| Formula | Symmetry | Case | measured | Method | Remark | Highest zone-center phonon [cm-1] |
|---|---|---|---|---|---|---|
| Ba2LaRuO6 | P-1 | - | - | HSE06 | not the ground state; without LO-TO splitting | 759 |
| orthorhombic Hg3 Se1 Te3 Zn1 | Pmm2 | - | - | optB88-vdW | without LO-TO splitting | 175 |
| zinc-blende CdTe | F-43m | at 4 GPa | CdTe (F-43m) at ambient pressure: highest zone-centre phonon = 141 cm⁻¹ (Raman scattering) | PBEsol | without LO-TO splitting | 163 |
| orthorhombic B2 Cr3 V1 | Fmm2 | -0.8% uniaxial strain along [001] | - | r2SCAN | without LO-TO splitting | 685 |
| trigonal Br1 O6 Pd1 Rb1 | P312 | on the lattice of CsPdO6Br | - | r²SCAN+D3(BJ)-ATM | without LO-TO splitting | 664 |
| tetragonal As3 Be4 Rb1 | P4/mmm | - | - | PBEsol | without LO-TO splitting | 553 |
| tetragonal tantalum monoarsenide | I41md | +3% shear strain between [001] and [110] | unstrained TaAs (non-centrosymmetric body-centred tetragonal, I41md): highest zone-centre phonon = 260.9 cm⁻¹ (single crystal, 300 K, polarized Raman scattering) | r2SCAN | without LO-TO splitting | 260 |
| tetragonal Ge2 Si1 Sn3 | I-4m2 | - | - | HSE06 | without LO-TO splitting | 346 |
| tetragonal Al1 Cu2 In1 S4 | I-42m | - | - | r2SCAN | without LO-TO splitting | 452 |
| orthorhombic C6 Ge5 W1 | C222 | - | - | PET-OMAD-S (machine-learned potential) | without LO-TO splitting | 777 |
| tetragonal Pb1 S4 Sr3 | P4/mmm | - | - | PBEsol | without LO-TO splitting | 240 |
| LaCoP | I41md | - | - | r2SCAN | doubtful: a missing or small moment may come from starting with too little spin, or none; without LO-TO splitting | 307 |
| orthorhombic Co5 Ta1 | Cmmm | on the lattice of TaRh5 | - | r2SCAN | without LO-TO splitting | 175 |
| orthorhombic As1 Mg1 P1 Si1 | I212121 | - | - | MACE-MPA-0+D3(BJ) (machine-learned potential) | without LO-TO splitting | 456 |
| trigonal F6 Li1 Tl1 Zr1 | P312 | - | - | PBEsol | without LO-TO splitting | 566 |
| orthorhombic Ba1 Mg2 O3 | Immm | at 2 GPa | - | PBEsol | without LO-TO splitting | 533 |